Simulation summary

| Formula | Symmetry | experiment | Functional | Calculated band gap [eV] |
|---|---|---|---|---|
| ZnCd<sub>3</sub>O<sub>4</sub> | P-43m | ZnCd3O4 (alloy, Fm-3m): optical gap 2.8 eV | LDA (VWN) | 0.0 |